Simulation summary

At the PBEsol level, RbLaTiNbO6 [F-43m] shows a calculated band gap Eg of 0.0 eV.
At the PBE level, TaSi3C4 [P3m1] (+1.6% uniaxial strain along [0001]) shows an atomic volume of 12 Å3/atom.
In the lab, HGaO2 (phase not stated) shows a density of 5.23 g/cm³ (orthorhombic). According to r2SCAN, β-HGaO2 has a density of 5.405 g/cm^3, a mean nearest-neighbor separation of 1.380 Å, a lattice constant a of 2.966 Å, a b-axis lattice constant of 4.338 Å, a c-axis lattice parameter of 4.906 Å and an average distance from the Ga site to its 6 nearest neighbors of 2.005 Å.
At the PET-MAD-S 1.6 (machine-learned potential) level, Ru3Ir [Pmm2] (biaxially strained by +1.5% in the (010) plane, cell otherwise fixed) shows an E_strain of 11.59 meV atom⁻¹ and a mean in-plane stress σ∥ (positive = tensile) of 8.738 GPa.
At the PBEsol level, MnFeNi6 [P4/mmm] shows a density of states at the Fermi level of 0.768 states/eV per atom, a spin polarisation of the electronic states near the Fermi level of -40.26 % and a largest atomic spin magnetic moment of 3.132 μB.
According to MACE-MPA-0 (machine-learned potential), MgMn6Ga6 [P6/mmm] has an E_form of -0.1 eV/atom.
According to PBE, a nanosheet of Hf2ZrS5Se has a lattice constant a of 3.679 Å, a b-axis lattice constant of 19.09 Å, a mean nearest-neighbor separation of 2.564 Å and a separation of the outermost nuclei along the surface normal of 3.099 Å.
According to PBE, Sc4InN5 [I4/m] (biaxially strained by -2.4% in the (100) plane, cell otherwise fixed) has a mean in-plane stress σ∥ (positive = tensile) of -12.75 GPa.
According to PBEsol, Fe7Co [Im-3m] has a mean density of states in a window of roughly ±0.2 eV centred on EF of 0.771 states/eV per atom, a spin polarisation of the electronic states near the Fermi level of 28.85 % and a largest atomic spin magnetic moment of 2.458 μB.
At the HSE06 level, Mn4O5 [Cmcm] (remark: not the ground state) shows a magnetic moment per atom of 2.0 Bohr magnetons per atom.
At the PET-OMat-S (machine-learned potential) level, KZn2Al2 [I4/mmm] (remark: doubtful: it relaxed to a cell whose proportions differ from the given one's by over 8%) shows a lowest zone-center optical phonon frequency (negative if imaginary) of 47.86 1/cm.
According to revPBE, HfCo3B2 [P6/mmm] has an E_form of -0.6 eV/atom.
According to PBE, W3CrN4 [P3m1] (constrained to the W3MoN4 lattice) (remark: doubtful) has a mean density of states in a window of roughly ±0.2 eV centred on EF of 0.571 states/eV per atom and a largest atomic spin magnetic moment of 1.880 μB.
According to r2SCAN, RuCoIrPtSi8 [Pmm2] (+1.2% (001) biaxial strain) has a mean density of states in a window of roughly ±0.4 eV centred on EF of 0.278 states/eV per atom, an E_strain of 3.304 meV atom⁻¹ and a mean in-plane stress σ∥ (positive = tensile) of 3.228 GPa.
According to PBEsol, Ba2LaCu2TlO7 [Pmm2] (uniaxial strain ε = +1% along [001]) has an E_strain of 0.553 meV atom⁻¹ and an axial stress under uniaxial loading (tensile positive) of 1.251 GPa.
According to LDA, CdZnTe2 [R3m] (-2.25% (0001) biaxial strain) has an E_strain of 8.698 meV atom⁻¹ and a mean in-plane stress σ∥ (positive = tensile) of -2.123 GPa.
According to PBEsol, Co8Si3Ge [Pm] (remark: doubtful: the average over energy may be far from the value at the Fermi level itself, and can even change the other way) has a mean density of states in a window of roughly ±0.4 eV centred on EF of 1.000 states/eV per atom.
At the EAM (force field) level, CoCu [Cmmm] shows an atomic volume of 12 Å3/atom.
At the PET-OMat-S (machine-learned potential) level, MnRhNiGe [F-43m] shows an E_form of -0.3 eV/atom.
According to PBEsol, Co2PtAl [Pmmm] (-0.8% biaxial strain in the (100) plane) has a magnetic moment per atom of 0.6 Bohr magnetons per atom.
According to r2SCAN, ZrGeSiO6 [P2] has a minimum first-shell distance around O of 1.616 Å and a maximum distance from O to its first-shell neighbors of 1.951 Å.
At the r²SCAN+rVV10 level, a nanosheet of TaMoTe4 (under an in-plane biaxial strain of +3%) shows an electron work function of 5.2 eV.
At the PBE+D3(BJ) level, AgCuAs2Te2 [Pmn2_1] shows a mean density of states in a window of roughly ±0.4 eV centred on EF of 0.236 states/eV per atom.
According to PBEsol, rutile-type RuO2 (+1% strain along the [001] axis, no transverse cell relaxation) has a mean density of states in a window of roughly ±0.2 eV centred on EF of 0.557 states/eV per atom, an E_strain of 1.801 meV atom⁻¹ and an axial stress under uniaxial loading (tensile positive) of 5.661 GPa.
At the r2SCAN level, CuAu-ordered GaAlN2 [P-4m2] shows a total energy with respect to the Pmc21 structure of 13.31 meV atom⁻¹.
At the PBEsol level, BaCaSb4O12 [P-31m] shows a lowest zone-center optical phonon frequency (negative if imaginary) of 63.45 1/cm.
At the r2SCAN level, CoCu2 [Fm-3m] shows an atomic volume of 14 Å3/atom.
At the PBEsol level, TaSiC2 [R3m] shows a bulk elastic modulus of 209 GPa.
At the PBEsol level, Sn3Si [P3m1] (uniaxial strain ε = -2.25% along [0001]) shows an average Poisson strain of 0.477 %.
At the PBE level, Co2Ni2GeSi [P-6m2] shows a magnetic moment per atom of 0.1 Bohr magnetons per atom.
Measurements on GaTaO4 (P2/c) find a band gap of 4.61 eV (powder, diffuse reflectance). According to LAK, wolframite-type GaTaO4 [P2/c] has a calculated band gap Eg of 4.3 eV.
According to r2SCAN, Ca3HfTi2O9 [P-3m1] (constrained to the Sr3HfTi2O9 lattice) has an orientationally averaged effective hole mass (harmonic average) of 1.331 m_e.